According to DFT (r2SCAN), Ti2CoZn2 (I4/mmm) has a volume of 14.3 Å^3/atom.

According to r²SCAN+U+rVV10, (H3O)2LiTiF6 (C2/m) has a volume of 9.2 Å^3/atom.

At the DFT (r2SCAN) level, NbVMo2 (P4/mmm) shows a volume of 15.5 Å^3/atom.

According to r²SCAN+rVV10, Sr2Ag3AuSb4 (P-4m2) has a volume of 25.6 Å^3/atom.

According to r²SCAN+rVV10, SiBiP (Pc) has a volume of 24.8 Å^3/atom.

At the DFT (r2SCAN) level, BaOsH9 (P6_3/mmc) shows a volume of 10.0 Å^3/atom.

At the r²SCAN+rVV10 level, Zr2I3Cl3 (Amm2) shows a volume of 33.8 Å^3/atom.

At the r²SCAN+rVV10 level, C12H12N4 (C2/c) shows a volume of 8.8 Å^3/atom.

At the DFT (r2SCAN) level, Sc3Ni2Cu2 (C2/m) shows a volume of 15.9 Å^3/atom.

According to DFT (r2SCAN), KCu2Sc3Se6 (C2/m) has a volume of 23.9 Å^3/atom.

At the DFT (r2SCAN) level, Th6Cd7 (Pbam) shows a volume of 26.6 Å^3/atom. When it is measured, the volume is 27.00 Å³/atom (diffraction).

At the DFT (r2SCAN) level, Au5As (Amm2) shows a volume of 17.8 Å^3/atom.

At the DFT (r2SCAN) level, PdPt3Sb2 (C2/m) shows a volume of 18.2 Å^3/atom.

According to r²SCAN+rVV10, LiAgNpBr6 (P-31c) has a volume of 28.6 Å^3/atom.

At the DFT (r2SCAN) level, Ce2Co4GeP3 (P-4m2) shows a volume of 14.6 Å^3/atom.

According to DFT (r2SCAN), Sc8Ru2Ga (Imm2) has a volume of 20.6 Å^3/atom.

At the r²SCAN+rVV10 level, Li3NpPu2Te6 (C2/m) shows a volume of 29.8 Å^3/atom.

According to DFT (r2SCAN), ScZrSeS (R3m) has a volume of 18.9 Å^3/atom.

At the DFT (r2SCAN) level, SrPd2SbAs (I4/mmm) shows a volume of 21.9 Å^3/atom.

At the DFT (r2SCAN) level, Nb6CrGa2 (P-62m) shows a volume of 16.8 Å^3/atom.

At the DFT (r2SCAN) level, MgPd6In5 (Cmmm) shows a volume of 17.2 Å^3/atom.

At the DFT (r2SCAN) level, TlAgSrF6 (P4_2nm) shows a volume of 17.7 Å^3/atom.

At the DFT (r2SCAN) level, MgAu5Ga (P4/mmm) shows a volume of 17.9 Å^3/atom.

At the DFT (r2SCAN) level, CaPtInGa (C2/m) shows a volume of 20.9 Å^3/atom.

According to DFT (r2SCAN), Rb5CuO2(CO3) (Pmm2) has a volume of 23.6 Å^3/atom.

At the r²SCAN+rVV10 level, Rb3AgSn2Cl9 (P-3m1) shows a volume of 29.9 Å^3/atom.

According to DFT (r2SCAN), Zr3Mn8Al (P3m1) has a volume of 15.8 Å^3/atom.

At the DFT (r2SCAN) level, calcium magnesium tungstate (Ca2MgWO6) (C2/m) shows a volume of 11.6 Å^3/atom. When Ca2MgWO6 (P21/c) is measured, the volume is 11.60 Å³/atom (293 K, diffraction).

According to DFT (r2SCAN), GdCu4Au (F-43m) has a volume of 14.9 Å^3/atom.

At the r²SCAN+rVV10 level, Ag3HfS4 (P-43m) shows a volume of 27.6 Å^3/atom.

According to r²SCAN+rVV10, Rb2NaGaAs2 (Ibam) has a volume of 28.6 Å^3/atom.

According to r²SCAN+U, CdAlCrO4 (P4122) has a volume of 10.9 Å^3/atom.